Computed values

compound & symmetry & system & functional & remark & result & experiment \\
\hline
B3 zinc(II) oxide & - & - & DFT (PBEsol) & without LO-TO splitting & highest Γ-point phonon frequency 385 cm⁻¹ & ZnO (P63mc): highest zone-centre phonon = 552 cm⁻¹ (the silent B1 mode, at 10 K, by inelastic neutron scattering, on a single crystal) \\
TiSiAs$_{2}$O & Cm, no. 8 & - & DFT (PBEsol) & - & volumetric mass density 4.685 g/cm3; mean nearest-neighbour (NN) spacing 2.007 Å; unit-cell parameter a 5.349 Å; b 4.877 Å; c-axis length 7.043 Å; ∠(a, c) of the conventional cell 111.1 ° & - \\
TaW$_{2}$SnSe$_{3}$S$_{5}$ & P3m1, no. 156 & under biaxial strain of +0.8% in the (0001) plane & vdW-DF-cx & doubtful: it includes the strain energy of another functional's geometry & strain energy per atom 0.528 meV/atom & - \\
CuSn$_{3}$ & Pm$\bar{3}$m, no. 221 & - & PET-OMat-S (machine-learned potential) & - & formation enthalpy 0.19 eV/atom & - \\
WMoS2Se2 & P3m1 & -1.5% biaxial strain in the (0001) plane & DFT-LDA & - & atomic volume 17.7 Å3/atom & - \\
Heusler LiAg$_{2}$In & - & +2% strain applied along the [111] axis & DFT (PBE) & - & density of states N(E) averaged over approximately E$_{F}$ ± 0.2 eV 0.290 states/eV per atom; average v$_{F}$ 12.01 10⁵ m/s; strain energy per atom 2.055 meV/atom; axial stress under uniaxial loading (tensile positive) 1.869 GPa & - \\
TaSnSe$_{4}$ & - & sheet & DFT (PBE) & - & work function Φ 5.30 eV & - \\
Si2N2O & Cmc21 & +3% biaxial strain in the (010) plane, other dimensions held & r2SCAN meta-GGA & - & average electron effective mass 0.43 m0 & - \\
trinickel tellurate & R3, no. 146 & FM spin arrangement & r2SCAN meta-GGA & - & formation enthalpy -1.17 eV/atom & Ni3TeO6 (R3): formation enthalpy = -1265 kJ/mol (powder, 298 K, transpiration vapour pressure) \\
TaBiV$_{2}$O$_{10}$ & Pm, no. 6 & - & DFT-LDA & - & formation enthalpy -2.27 eV/atom & - \\
SFWO & Fm$\bar{3}$m, no. 225 & - & DFT (PBEsol) & - & atomic volume 12.3 Å3/atom & Sr2FeWO6 (P21/c): volume = 12.57 Å³/atom (diffraction) \\
NaV2O5 & Pmmn & at 3 GPa & DFT (PBE) & - & net magnetic moment μ 0.12 μB per atom & - \\
ZrHfO$_{4}$ & P2$_{1}$/c, no. 14 & in the unit cell of ZrTiO$_{4}$ & HSE06 hybrid DFT & - & calculated lowest direct bandgap 5.906 eV & - \\
KNbSe3 & R3m & at 1.5 GPa & DFT (PBE) & doubtful: the gap is so narrow that the bands may be crossed or inverted & calculated lowest direct bandgap 0.643 eV & - \\
hexagonal trisodium antimonide & P6$_{3}$/mmc, no. 194 & under biaxial strain of -0.8% in the (0001) plane & RPBE & - & minimum optical phonon frequency ω$_{min}$ at the Γ point (imaginary modes negative) 46.75 cm⁻¹ & - \\
NaV$_{2}$O$_{4}$ & Fd$\bar{3}$m, no. 227 & - & DFT (PBEsol) & - & largest local spin magnetic moment μ$_{spin}$ 1.149 μ_B & - \\
LiGaSe2 & Ama2 & - & revPBE & doubtful: it includes the strain energy of another functional's geometry & ΔE relative to the I$\bar{4}$2d configuration 53.84 meV/atom & - \\
HfBaSi3O9 & P-6c2 & -0.8% biaxial strain in the (0001) plane & DFT (PBEsol) & - & hole effective mass (harmonic mean over directions) 2.981 m0; strain energy per atom 1.144 meV/atom; direction-averaged in-plane stress σ$_{ip}$ (positive for tension) -1.392 GPa & - \\
HfZr & P$\bar{6}$m2, no. 187 & - & r2SCAN meta-GGA & - & atomic volume 22.9 Å3/atom & - \\
MgZnGe$_{2}$O$_{6}$ & R3, no. 146 & - & HSE06@PBE & - & calculated lowest direct bandgap 4.935 eV & - \\
GeZrO$_{4}$ & P$\bar{4}$m2, no. 115 & - & DFT (PBE) & - & average electron effective mass 0.26 m0 & - \\
Al$_{3}$Ge$_{2}$ & P4/mbm, no. 127 & - & MS2 & doubtful & density of states N(E) averaged over approximately E$_{F}$ ± 0.2 eV 0.423 states/eV per atom & - \\
Ni$_{2}$Zn$_{2}$SbAs & P4mm, no. 99 & -1% strain applied along the [001] axis & r2SCAN meta-GGA & - & density of states N(E) averaged over approximately E$_{F}$ ± 0.2 eV 0.385 states/eV per atom & - \\
Au4In3Sn & Pmm2 & - & r2SCAN+rVV10 & - & calculated E$_{g}$ 0.00 eV & - \\
zinc-blende GaAs & F-43m & -2% biaxial strain in the (001) plane & bond-order (force field) & - & minimum optical phonon frequency ω$_{min}$ at the Γ point (imaginary modes negative) 311.2 cm⁻¹ & - \\
Sc5InN6 & Cmmm & +0.75% biaxial strain in the (100) plane & DFT (PBE) & doubtful & hole effective mass (harmonic mean over directions) 0.338 m0 & - \\
delafossite silver indium oxide & R$\bar{3}$m, no. 166 & under biaxial strain of -1% in the (0001) plane & DFT (PBEsol) & - & strain perpendicular to the (0001) plane 0.583 % & - \\
Ti3C2Ge & P63/mmc & - & SCAN & doubtful: it includes the strain energy of another functional's geometry & formation enthalpy -0.99 eV/atom & - \\
Mn$_{2}$Pd$_{3}$Ag$_{3}$ & I4mm, no. 107 & +1.5% strain applied along the [001] axis & DFT (PBEsol) & - & net magnetic moment μ 1.10 μB per atom & - \\
Hf$_{4}$ZrN$_{5}$ & I4/m, no. 87 & under biaxial strain of +1.6% in the (001) plane & r2SCAN meta-GGA & doubtful & strain energy per atom 11.51 meV/atom & - \\
Cs$_{2}$PbCdBr$_{6}$ & Pmm2, no. 25 & - & DFT (PBE) & - & atomic volume 38.4 Å3/atom & - \\
InAl3Sb4 & P-4m2 & - & PET-MAD-S 1.6 (machine-learned potential) & - & atomic volume 30.8 Å3/atom & - \\